{"formula": "orthorhombic W3Se5S", "sg": "Cmc2_1", "xc": "r²SCAN", "formation enthalpy [eV atom⁻¹]": -0.66}
{"formula": "rhombohedral Na2NiIrO6", "sg": "R3", "xc": "r²SCAN+U", "compression modulus [GPa]": 94}
{"formula": "W3B2C2", "sg": "P-6m2", "xc": "r²SCAN", "mean atomic volume [Å^3/atom]": 9.7}
{"formula": "cubic Fe2AlSi", "sg": "Fm-3m", "xc": "r²SCAN", "shear modulus G [GPa]": 144, "Young's modulus [GPa]": 360}
{"formula": "tetragonal SrCu2O2", "sg": "I4_1/amd", "xc": "r²SCAN+rVV10", "net magnetic moment μ [μ_B/atom]": 0.00}
{"formula": "orthorhombic copper germanium selenide(100) surface", "xc": "r²SCAN", "ionization potential [eV]": 5.14}
{"formula": "PbFCl-type yttrium oxide chloride", "lab value": "formation enthalpy -1005 kJ/mol, or -3.472 eV/atom (powder, 298 K, solution calorimetry in 4 N HCl)", "xc": "r²SCAN+rVV10", "formation enthalpy [eV atom⁻¹]": -3.51}
{"formula": "C49-titanium disilicide", "xc": "r²SCAN", "DFT-r2SCAN adsorption energy of atomic hydrogen [eV]": -0.29}